DFT results

L10 MnGa [P4/mmm] / DFT (PBE) (remark: without LO-TO splitting) / highest-frequency Γ mode without LO–TO splitting: 258 cm^-1
MgZnO2 [R-3m] / DFT (PBEsol) (remark: without LO-TO splitting) / highest-frequency Γ mode without LO–TO splitting: 535 cm^-1
FeS [P4/nmm, tetragonal], (001)-plane biaxial strain: +1.6%, cell clamped out of plane / DFT-LDA (remark: doubtful: differences from other cells or methods may come from unequal k-meshes, smearings or other settings; without LO-TO splitting) / highest-frequency Γ mode without LO–TO splitting: 420 cm^-1
NaAuSe [P4/nmm, tetragonal] / PET-MAD-S 1.6+D3(BJ) (machine-learned potential) (remark: without LO-TO splitting) / highest-frequency Γ mode without LO–TO splitting: 217 cm^-1
ReSTe [R3m, rhombohedral] / optB88-vdW (remark: without LO-TO splitting) / highest-frequency Γ mode without LO–TO splitting: 360 cm^-1
CsSrAl7Ge [P4mm, tetragonal] / PET-OMat-S (machine-learned potential) (remark: without LO-TO splitting) / highest-frequency Γ mode without LO–TO splitting: 317 cm^-1
IrCo2Ni [P3m1, trigonal] / MACE-MPA-0 (machine-learned potential) (remark: without LO-TO splitting) / highest-frequency Γ mode without LO–TO splitting: 239 cm^-1
rhombohedral Sb [R-3m], +0.5% uniaxial strain along [11-20] / PET-MAD-S 1.6 (machine-learned potential) (remark: without LO-TO splitting) / highest-frequency Γ mode without LO–TO splitting: 160 cm^-1; vs experiment: Sb (R-3m): highest zone-centre phonon 150 cm⁻¹ (at room temperature, by Raman spectroscopy, on crystalline antimony of 99.999% purity)
rocksalt CdS [Fm-3m, cubic] / TPSS (remark: without LO-TO splitting) / highest-frequency Γ mode without LO–TO splitting: 139 cm^-1; vs experiment: CdS (F-43m): highest zone-centre phonon 246 cm⁻¹ (film, 4.1 nm, 100 K, in situ resonant Raman)
CuAu-ordered InGaP2 / DFT (PBE) (remark: without LO-TO splitting) / highest-frequency Γ mode without LO–TO splitting: 326 cm^-1; vs experiment: InGaP2 (alloy, F-43m): highest zone-centre phonon 372 cm⁻¹ (infrared transmission)
BiInAsSb [R3m] / MACE-MPA-0 (machine-learned potential) (remark: without LO-TO splitting) / highest-frequency Γ mode without LO–TO splitting: 122 cm^-1
hexagonal-diamond Ge [P63/mmc] / DFT-LDA (remark: without LO-TO splitting) / highest-frequency Γ mode without LO–TO splitting: 294 cm^-1; vs experiment: highest zone-centre phonon 299 cm⁻¹ (4-layer polytype, powder, Raman)
Sc2O2S [P63/mmc, hexagonal], uniaxial strain ∥ [1-100]: +1.5%, transverse dimensions constant / DFT (PBEsol) (remark: without LO-TO splitting) / highest-frequency Γ mode without LO–TO splitting: 605 cm^-1
GaAlN2 [P3m1, trigonal], (0001) biaxial strain, ε = +0.8% / DFT (PBEsol) (remark: without LO-TO splitting) / highest-frequency Γ mode without LO–TO splitting: 759 cm^-1
WGe2 [I4/mmm, tetragonal], at p = 4.5 GPa / PET-MAD-S 1.6 (machine-learned potential) (remark: without LO-TO splitting) / highest-frequency Γ mode without LO–TO splitting: 275 cm^-1
SiSn [R-3m, rhombohedral] / TPSS (remark: without LO-TO splitting) / highest-frequency Γ mode without LO–TO splitting: 442 cm^-1
TaGaSi [P3212, trigonal] / PET-OMat-S (machine-learned potential) (remark: without LO-TO splitting) / highest-frequency Γ mode without LO–TO splitting: 336 cm^-1
α-Sn [Fd-3m] / GFN1-xTB (tight binding) (remark: without LO-TO splitting) / highest-frequency Γ mode without LO–TO splitting: 215 cm^-1; vs experiment: Sn (diamond cubic (alpha-Sn), Fd-3m): highest zone-centre phonon 198 cm⁻¹ (film, 300 K, Raman spectroscopy)
PbBr2 [R-3m, rhombohedral] / DFT-LDA (remark: without LO-TO splitting) / highest-frequency Γ mode without LO–TO splitting: 126 cm^-1
FeCoPd2 [Pmmm] / EAM (force field) (remark: without LO-TO splitting) / highest-frequency Γ mode without LO–TO splitting: 252 cm^-1
ScPO4 [I-4, tetragonal] / DFT (PBE) (remark: without LO-TO splitting) / highest-frequency Γ mode without LO–TO splitting: 1060 cm^-1
AsFe2SbO6 [R3m, rhombohedral] / MACE-MPA-0 (machine-learned potential) (remark: not the ground state; without LO-TO splitting) / highest-frequency Γ mode without LO–TO splitting: 695 cm^-1
Pt2SbAs [P-6m2, hexagonal] / SevenNet-0 (machine-learned potential) (remark: without LO-TO splitting) / highest-frequency Γ mode without LO–TO splitting: 141 cm^-1
NiSi2 [Fm-3m, cubic], uniaxial strain ∥ [001]: +3.6%, transverse dimensions constant / DFT (PBEsol) (remark: without LO-TO splitting) / highest-frequency Γ mode without LO–TO splitting: 319 cm^-1
Cd3Mg2S4Se [R3m, rhombohedral] / PET-OMat-S (machine-learned potential) (remark: without LO-TO splitting) / highest-frequency Γ mode without LO–TO splitting: 351 cm^-1
In3GaSe4 [P3m1, trigonal] / PBE+D3(BJ) (remark: without LO-TO splitting) / highest-frequency Γ mode without LO–TO splitting: 258 cm^-1
TiGeO4 [P-421m, tetragonal], in the HfGeO4 lattice / DFT (PBEsol) (remark: without LO-TO splitting) / highest-frequency Γ mode without LO–TO splitting: 698 cm^-1
Na2Ca2SbAs [Pmm2, orthorhombic] / MACE-MPA-0 (machine-learned potential) (remark: doubtful: it relaxed to a cell whose proportions differ from the given one's by over 8%; without LO-TO splitting) / highest-frequency Γ mode without LO–TO splitting: 255 cm^-1
InAlSb2 [P-4m2, tetragonal] / DFT-LDA (remark: without LO-TO splitting) / highest-frequency Γ mode without LO–TO splitting: 312 cm^-1
MgCdZn2O4 [Pm, monoclinic] / MACE-MPA-0 (machine-learned potential) (remark: without LO-TO splitting) / highest-frequency Γ mode without LO–TO splitting: 559 cm^-1
Zr6SiGeO16 [C2, monoclinic] / MACE-MPA-0 (machine-learned potential) (remark: without LO-TO splitting) / highest-frequency Γ mode without LO–TO splitting: 788 cm^-1
InN, (11-20)-plane biaxial strain: -2.25%, cell clamped out of plane / DFT (PBEsol) (remark: without LO-TO splitting) / highest-frequency Γ mode without LO–TO splitting: 593 cm^-1; vs experiment: InN (F-43m): highest zone-centre phonon 457 cm⁻¹ (film, Raman scattering)